First-principles data

| formula | system | theory | V/N [Å^3/atom] | experiment |
|---|---|---|---|---|
| gamma-CuTi-type ZrAg | at 12 GPa | GGA-PBEsol | 17.8 | ZrAg (P4/nmm) at ambient pressure: volume 19.85 Å³/atom (diffraction) |